Simulation summary

Within r²SCAN+D3(BJ), tetragonal AsS2 [P42nm, tetragonal] is found to have an electronic density of states near the Fermi level (within about 0.4 eV) of 0.215 states/eV per atom. tetragonal HfSiO4 (hafnium silicate) [I41/amd, tetragonal] (+1.5% axial strain in the [110] direction) was studied in GGA-PBEsol, where its volume equals 10.7 Å³/atom. When unstrained HfSiO4 (I41/amd) is measured, the volume is 10.73 Å³/atom (diffraction). tetragonal BaLiPt [P4/nmm, tetragonal] was studied in SOGGA, where its volume equals 23.1 Å³/atom. Within HSE, Ba2LaIrO6 [C2/m] (+0.5% biaxial strain in the (001) plane) is found to have a maximum local spin moment of 1.294 μ_B. Within rev-vdW-DF2, trigonal ordered AgGaSe1.75Te0.25 [P3m1, trigonal] is found to have a theoretical density of 5.591 g cm⁻³, a mean distance to the closest neighbouring atom of 2.553 angstrom, a unit cell dimension a of 4.274 angstrom, a c-axis lattice parameter of 26.11 angstrom and a mean bond length between the Ag site and its 4 nearest neighbours of 2.597 angstrom. Within SevenNet-0 (machine-learned potential), orthorhombic Ca2GdIr [Cmcm, orthorhombic] is found to have a polycrystalline shear modulus in the Voigt-Reuss-Hill approximation of 11.60 GPa, a modulus of elasticity (Hill average) of 30.28 GPa, an isotropic Poisson ratio (VRH) of 0.305, a polycrystalline longitudinal elastic wave velocity v_l of 2.629 km s⁻¹, a S-wave velocity of the polycrystalline material of 1.392 km s⁻¹ and a Debye temperature from elastic wave velocities of 149.4 K. monoclinic AlTe (aluminum monotelluride) [C2/m, monoclinic] (at the lattice parameters of GaTe) was studied in r²SCAN+D3(BJ), where its hole effective mass (harmonic mean over directions) equals 0.550 m_e. Within r²SCAN, infinite-layer SrCuO2 ((100) biaxial strain, ε_∥ = -3.6%, ε_⊥ = 0) is found to have a mean distance to the closest neighbouring atom of 2.058 angstrom, a shortest Sr–neighbor distance in the first coordination shell of 2.512 angstrom and a longest Sr bond length in the first coordination shell of 2.565 angstrom.